DFT results

r²SCAN run on CsCdVF6 (Imma) finished: largest spin moment on one atom = 1.850 μB
rSCAN run on Ho2O2S (P-3m1) finished: largest spin moment on one atom = 3.908 μB; vs experimental value: ordered moment = 7.9 μB (for Ho, 1.5 K)
GGA-PBEsol run on spinel FeCr₂O₄, +2% axial strain along [110] at fixed cross-section finished: largest spin moment on one atom = 3.048 μB, energy relative to the unstrained cell = 3.742 meV/atom, uniaxial stress, positive in tension = 5.764 GPa
r2SCAN+D3(BJ) run on copper fluoride CuF₂ (Pbca, #61), +1% axial strain along [100] at fixed cross-section finished: largest spin moment on one atom = 0.742 μB, energy relative to the unstrained cell = 0.436 meV/atom, uniaxial stress, positive in tension = 1.287 GPa; vs experimental value: CuF2 (P21/c): ordered moment = 0.75 μB (for Cu, at 1.9 K, by neutron diffraction, on a powder)
r²SCAN run on colquiriite-type LiCaNiF₆ finished: largest spin moment on one atom = 2.220 μB
GGA-PBE run on La-Ni-Zn compound La₃Ni₃Zn (Cmcm, #63) finished: largest spin moment on one atom = 0.000 μB
PBE+U run on Mn2CoF9 (P-3m1) finished: largest spin moment on one atom = 4.020 μB
HSE06@PBE run on Re2O4Cl5 (P1), +0.75% biaxial strain in the (001) plane finished: largest spin moment on one atom = 0.678 μB